Compound, Symmetry, System, Theory, Remark, Result, observed
BaCl2, P-62m, "-1.5% uniaxial strain along [11-20], other dimensions held", SevenNet-l3i5+D3(BJ) (machine-learned potential), without LO-TO splitting, highest zone-center phonon 225 cm-1, -
rock-salt PbTe, -, -1.5% biaxial strain in the (110) plane, GFN1-xTB (tight binding), -, "energy relative to the unstrained cell 8.094 meV/atom; mean in-plane stress, positive in tension -2.849 GPa", -
Co3Ga2La, P6/mmm, -, PBE, -, magnetic moment 0.14 μB/atom, -
LiNbO3-type GeO3Zn, R3c, -, r²SCAN+D3(BJ), -, hole mass (harmonic mean over directions) 2.535 m_e, -
ordered Mg0.5Zn0.5O, P3m1, +2% uniaxial strain along [0001], PBE, -, hole mass (harmonic mean over directions) 0.942 m_e, -
TiMo, Pm-3m, -, PBEsol, -, formation energy -0.05 eV/atom, -
AlCCrNb, P-6m2, +2.4% biaxial strain in the (11-20) plane, r2SCAN, -, volume 13.3 Å³/atom, -
ordered InP0.5As0.5, P3m1, -1% uniaxial strain along [0001], PBEsol, -, volume 26.6 Å³/atom, -
WS2, -, "sheet, +0.8% biaxial strain in its plane", WC, -, ionization potential 5.79 eV, -
ordered Cd0.5Zn0.5Se, Pmc2_1, -, r²SCAN+D3(BJ), -, calculated smallest direct gap 1.250 eV, "Cd0.5Zn0.5Se (alloy, F-43m): band gap 2.1 eV (experimental value quoted from Adachi's 2009 compilation)"
ordered ZrS0.5Se1.5, -, "free-standing 2D crystal, on the lattice of Sn2SSe3", HSE06, -, calculated band gap 1.26 eV, -
FFeO3Sr2, P4/nmm, -, PBE, doubtful, density of states within about 0.4 eV of the Fermi level 0.273 states/eV per atom; spin polarisation near the Fermi level -62.00 %, -
ordered Ga0.75Al0.25Sb0.75As0.25, R3m, -, MACE-MPA-0 (machine-learned potential), -, elastic constant C44 22.81 GPa; Poisson's ratio (Hill average) 0.283; Vickers hardness (empirical estimate) 3.897 GPa; longitudinal speed of sound in a polycrystal 4.145 km/s; transverse speed of sound in a polycrystal 2.281 km/s; elastic Debye temperature 248.4 K, -
I2OSr2, Ibam, -0.5% biaxial strain in the (100) plane, PBE, -, "energy relative to the unstrained cell 0.169 meV/atom; mean in-plane stress, positive in tension -0.164 GPa", -
GaYN2, Cm, -, PET-OMAD-S (machine-learned potential), without LO-TO splitting, highest zone-center phonon 692 cm-1, -
Cl3CsNi, R-3m, -, MACE-MPA-0 (machine-learned potential), -, formation energy -1.27 eV/atom, -
ordered Cd0.5Zn0.5Te, P3m1, -, r2SCAN, -, calculated band gap 1.26 eV, -
cubic FeO3Sr, -, spins alternating (001) planes, PBEsol, -, volume 11.0 Å³/atom, -
W2S3Se, P-3m1, -, GFN1-xTB (tight binding), doubtful: it relaxed to a cell whose proportions differ from the given one's by over 8%, volume 17.5 Å³/atom, -
CoFeNiPt, Pmmm, -, revPBE, doubtful: it includes the strain energy of another functional's geometry, formation energy -0.12 eV/atom, -
ordered Sn0.5Ge0.5Pb2, P3m1, at 1.5 GPa, r2SCAN, -, volume 36.1 Å³/atom, -
BaO6PbTi2, Pmm2, -1.6% biaxial strain in the (010) plane, PBEsol, -, volume 12.4 Å³/atom, -
Ba2O6RuTi, Amm2, -, r2SCAN, doubtful: it includes the strain energy of another functional's geometry, formation energy -2.76 eV/atom, -
TaWCo4, P-3m1, -, PBE, -, lattice constant a 4.709 Å; lattice constant c 7.698 Å, -
BGaN4Y2, Pm, -, PBE, -, calculated smallest direct gap 1.987 eV, -
PtNiGeSi, Pm, -, PET-OMat-S (machine-learned potential), -, bulk modulus 147 GPa, -
AgNi2Sn, Fm-3m, +1.5% uniaxial strain along [111], WC, -, density of states within about 0.2 eV of the Fermi level 0.551 states/eV per atom; mean Fermi velocity 6.288 10⁵ m/s, -
alpha-Li2O, -, "+1.6% biaxial strain in the (111) plane, other dimensions held", MACE-MPA-0+D3(BJ) (machine-learned potential), -, "energy relative to the unstrained cell 2.756 meV/atom; mean in-plane stress, positive in tension 3.332 GPa", -
HfPt2Se6, P-3m1, -, vdW-DF, -, density of states within about 0.2 eV of the Fermi level 0.113 states/eV per atom, -
Cd2Na6Zn, C2/m, -, PET-MAD-S 1.6 (machine-learned potential), -, formation energy -0.02 eV/atom, -
CoFe2Pt, Amm2, +1.5% uniaxial strain along [001], r2SCAN, -, magnetic moment 2.06 μB/atom, -
cubic PbZrO3, Pm-3m, -, LDA, -, volume 13.9 Å³/atom, "PbZrO3 (Pbam): volume 14.27 Å³/atom (100 K, diffraction)"